DFT results

Crystal, Space group, Case, Theory, Remark, Calculated band gap [eV], measured
(1 0 1)-oriented tetragonal Sc2Ge surface, No. 129, 10.6 Å slab, HSE03, -, 0.00, -
monoclinic Ga3AlP2As2, No. 6, -, rSCAN, -, 1.40, -
(1 0 0)-oriented tetragonal SnGe4C surface, No. 119, 3.8-Å-thick slab passivated with hydrogen, HSE06 hybrid DFT, -, 0.76, -
Li2SrCaMg2Si2N6, C2, -, r²SCAN-L, -, 3.30, -
monoclinic zinc molybdate, No. 15, "freestanding sheet, 1-layer slab", vdW-DF-C09, -, 2.96, "bulk ZnMoO4 (wolframite, P2/c): band gap 3.22 eV"
L12 PtCu3, -, -, AM05, -, 0.00, "band gap 0 eV (ordered L1_2, metallic, no gap)"
(1 1 0)-oriented tetragonal MnCo4 surface, No. 87, 11.6 Å slab, r2SCAN meta-GGA, -, 0.00, -
Pd5Ag, Cmmm, "(010) surface, 17.6 Å film", DFT (PBEsol), -, 0.00, -
Ir4Ni5, I4/mmm, "(110) surface, 16.5 Å film", vdW-DF2, -, 0.00, -
(0 1 0)-oriented monoclinic MnCu2Zn6 surface, No. 12, 7.6 Å slab, HSE12, not the ground state, 0.00, -
rhombohedral AuAlS2, No. 166, -, optB88-vdW, -, 1.74, -
(0 1 0)-oriented orthorhombic SnSi3CGe3 surface, No. 38, 20.6 Å slab, DFT (PBEsol), -, 0.00, -
RbHgSbSe3, P21/c, -, HISS, -, 2.13, "band gap 1.7 eV (powder, diffuse reflectance)"
(0 0 1)-oriented orthorhombic NbCo surface, No. 62, 10.0 Å slab, HSE06 hybrid DFT, -, 0.00, -
tetragonal Au4GeO4, No. 86, -, WC, -, 0.20, -
ZrS2, Fd-3m, "(001) surface, 12.9 Å film", HSE06 hybrid DFT, -, 1.35, bulk ZrS2 (phase not stated): band gap 1.7 eV (bulk)
(1 1 0)-oriented tetragonal Co2ZnGe surface, No. 123, 8.0 Å slab, HISS, -, 0.00, -
(11-20)-oriented hexagonal NbPtGe surface, No. 187, 6.5 Å slab, r2SCAN meta-GGA, -, 0.00, "bulk NbPtGe (Pnma): band gap 0 eV (metallic, no gap)"
(1 1 0)-oriented tetragonal RhPd5 surface, No. 123, 3.9 Å slab, HSE06 hybrid DFT, -, 0.00, -
trigonal AlIn2B3P3Sb3, No. 157, -, HSE06 hybrid DFT, -, 1.08, -
Mg2SnGeO6, C2/m, -, DD-RSH-CAM, -, 5.70, -
(0 1 0)-oriented orthorhombic Pt5NiGe3 surface, No. 38, 5.8 Å slab, HSE06 hybrid DFT, -, 0.00, -
cubic palladium diselenide, No. 205, -, vdW-DF-cx, -, 0.00, "PdSe2 (layered pentagonal, Pbca): band gap 0.5 eV (optical transmission and reflection)"
Sr2MgAu, -, "(110)-cut slab, slab thickness of about 8 Å, surface indexed in the ordered cell", r2SCAN meta-GGA, -, 0.00, -
UPtAu4, F-43m, -, DFT (PBEsol), -, 0.00, -
(1 0 0)-oriented monoclinic Pd5Au surface, No. 12, 11.3 Å slab, HSE12, -, 0.00, -
(1 1 0)-oriented cubic NiCuAl2 surface, No. 225, 4.1 Å slab, PBEsol+DMFT, -, 0.00, -
monoclinic Ca2Pd3Sb2, No. 12, -, DFT (PBEsol), -, 0.00, -
RuNiSi, Pnma, "(001) surface, 10.4 Å film", PBEsol+DMFT, -, 0.00, -
cubic Ca6Sn2NF, No. 225, -, r²SCAN+SOC, -, 0.27, -
(0 0 1)-oriented orthorhombic La3GeS2 surface, No. 71, 6.3 Å slab, DFT-LDA, -, 0.00, -
(0 0 1)-oriented orthorhombic AgCu3 surface, No. 74, 22.1 Å slab, HSE06 hybrid DFT, -, 0.00, -